Simulation summary

Q: What does PBE+U give for orthorhombic LiCrTiO₄ (space group Imma, no. 74)?
A: The max. atomic spin moment m_s is 2.900 Bohr magnetons.

Task: estimate the MEAM (force field) result for wurtzite AlN (space group P63mc) (+1.6% uniaxial strain along [0001]) (remark: without LO-TO splitting).
Answer: maximum zone-center phonon frequency (no LO-TO splitting) 797 cm-1
In experiments on AlN (F-43m), the highest zone-centre phonon is 646 cm⁻¹ (film, infrared spectroscopic ellipsometry).

Q: What does DFT-r2SCAN give for tetragonal Mo₃P (space group I4̄2m, no. 121) (-1.2% isotropic strain within the (001) plane)?
A: The out-of-plane strain normal to (001) is 1.106 %.

Q: What does DFT (LDA) give for Hf2Ru2AsP (space group P-6)?
A: The near-Fermi-level density of states (DOS, window half-width ≈ 0.4 eV) is 0.480 states/eV per atom.

Q: What does DFT-PBEsol give for GeSi3C3Sn (space group R3m) (+0.5% uniaxial strain along [1-100])?
A: The mean lateral strain ε_lat is -0.097 %.

Q: What does PET-OMat-S (machine-learned potential) give for Na2Bi2S3Te (space group Cm) (+0.8% uniaxial strain along [100])?
A: The V/N is 26.9 Å3/atom.

Q: What does DFT-PBEsol give for orthorhombic ZnIn₂Se₄ (space group Ama2, no. 40)?
A: The V/N is 26.6 Å3/atom.
In experiments on ZnIn2Se4 (I-4), the volume is 26.60 Å³/atom (diffraction).

Task: estimate the PET-OMat-S (machine-learned potential) result for B1 CaS (+2.4% (111) biaxial strain, out-of-plane dimension fixed).
Answer: energy relative to the unstrained structure 10.42 meV per atom and mean in-plane stress (negative in compression) 2.877 GPa

Task: estimate the DFT-r2SCAN result for monoclinic Zn₂Ta₂O₇ (space group C2/m, no. 12).
Answer: calculated bandgap 3.85 eV

Q: What does DFT-PBE give for hexagonal LiBaP (space group P6̄m2, no. 187)?
A: The enthalpy of formation is -0.92 eV atom⁻¹.

Q: What does DFT-PBEsol give for w-InN?
A: The lowest q = 0 optical phonon frequency ν_opt (minus sign if imaginary) is 83.66 cm-1.

Task: estimate the DFT-HSE06 result for vacancy-ordered double perovskite Cs₂TeCl₆ (space group Fm3̄m, no. 225).
Answer: calculated smallest valence-to-conduction band gap at the same k-point 3.657 eV

Task: estimate the GW (G₀W₀@PBE) result for B1 CsI (+3% isotropic strain within the (001) plane).
Answer: calculated bandgap 5.87 eV
Experiment gives unstrained CsI (Pm-3m) a band gap of 6.2 eV.

Q: What does DFT-PBEsol give for Sc2InAlN4 (space group R-3m)?
A: The lattice parameter a is 3.142 angstrom, the length of lattice vector c is 30.33 angstrom, the density is 5.529 g/cc and the average distance from each atom to its closest neighbor is 2.188 angstrom.

Task: estimate the DFT-PBE result for tetragonal MnCoPd₃Ni₃ (space group P4̄m2, no. 115).
Answer: magnetization M 1.11 Bohr magnetons per atom

Q: What does DFT-PBE give for monoclinic HfCoSiGe (space group Pm, no. 6) (remark: doubtful: it includes the strain energy of another functional's geometry)?
A: The enthalpy of formation is -0.34 eV atom⁻¹.

Task: estimate the DFT-r2SCAN result for a sheet of TaMoSe4 (-2% uniaxial strain in its plane, at right angles to a shortest lattice vector).
Answer: near-Fermi-level density of states (DOS, window half-width ≈ 0.2 eV) 0.490 states/eV per atom, energy relative to the unstrained structure 4.534 meV per atom and uniaxial stress as force per unit width (positive for tension) -2.014 N/m

Task: estimate the DFT-r2SCAN result for YNbCoNi (space group Amm2) (at 6 GPa).
Answer: calculated bandgap 0.00 eV

Task: estimate the DFT-r2SCAN result for rhombohedral MnZrO₃ (space group R3c, no. 161) (-2% isotropic strain within the (0001) plane).
Answer: magnetization M 0.00 Bohr magnetons per atom

Task: estimate the MACE-MPA-0 (machine-learned potential) result for hexagonal CuAl₃ (space group P6̄m2, no. 187).
Answer: V/N 15.0 Å3/atom

Task: estimate the PET-OMat-S+D3(BJ) (machine-learned potential) result for rhombohedral NaNdS₂ (space group R3̄m, no. 166) (-1% isotropic strain within the (0001) plane).
Answer: lowest q = 0 optical phonon frequency ν_opt (minus sign if imaginary) 123.0 cm-1

Task: estimate the DFT-HSE06 result for cubic perovskite CsCaF₃.
Answer: calculated smallest valence-to-conduction band gap at the same k-point 9.334 eV

Q: What does PBE0@PBE give for orthorhombic BaZnOS (space group Cmcm, no. 63)?
A: The calculated bandgap is 4.16 eV.
As measured, it has a band gap of 3.9 eV (powder, diffuse reflectance).

Task: estimate the SevenNet-0+D3(BJ) (machine-learned potential) result for In3Ga3S2Se4 (space group Cm).
Answer: V/N 26.1 Å3/atom

Q: What does EAM (force field) give for orthorhombic FeNi₂ (space group Cmcm, no. 63)?
A: The G_H is 129.4 GPa, the Young's modulus (Voigt–Reuss–Hill average) is 331.8 GPa, the frequency of the highest optical mode at Γ in the computed cell is 448.2 cm-1, the ΔE relative to the I4/mmm configuration is 19.83 meV per atom, the Hill-averaged Poisson ratio is 0.282 and the speed of sound (longitudinal, polycrystalline) is 6.832 km/s.

Q: What does DFT-PBE give for tetragonal Ta₂Te₅ (space group I4/mmm, no. 139)?
A: The density is 4.706 g/cc, the average distance from each atom to its closest neighbor is 2.649 angstrom, the lattice parameter a is 7.396 angstrom, the length of lattice vector c is 12.90 angstrom and the average Te-site bond length (2 nearest neighbors) is 2.671 angstrom.

Task: estimate the DFT-PBE result for MnP-type PtSi.
Answer: near-Fermi-level density of states (DOS, window half-width ≈ 0.4 eV) 0.252 states/eV per atom

Q: What does MACE-MPA-0+D3(BJ) (machine-learned potential) give for CsBaI3 (space group Pnma) (-0.75% uniaxial strain along [001])?
A: The V/N is 48.1 Å3/atom.

Q: What does DFT-PBE give for Zr5C2N3 (space group R-3m) (-1.5% biaxial strain in the (0001) plane)?
A: The near-Fermi-level density of states (DOS, window half-width ≈ 0.2 eV) is 0.258 states/eV per atom, the energy relative to the unstrained structure is 9.212 meV per atom and the mean in-plane stress (negative in compression) is -7.784 GPa.

Task: estimate the PET-OMat-S+D3(BJ) (machine-learned potential) result for tetragonal SeI₂ (space group P4₂/mnm, no. 136).
Answer: V/N 40.9 Å3/atom

Q: What does optB88-vdW give for Mo3ReS8 (space group Pmm2) (remark: doubtful: it includes the strain energy of another functional's geometry)?
A: The enthalpy of formation is -0.96 eV atom⁻¹.

Q: What does DFT-r2SCAN give for Mg2Cd3O5 (space group Imm2)?
A: The density is 5.394 g/cc, the average distance from each atom to its closest neighbor is 2.052 angstrom, the lattice parameter a is 3.404 angstrom, the b lattice parameter is 17.69 angstrom, the length of lattice vector c is 4.764 angstrom and the average Cd-site bond length (4 nearest neighbors) is 2.201 angstrom.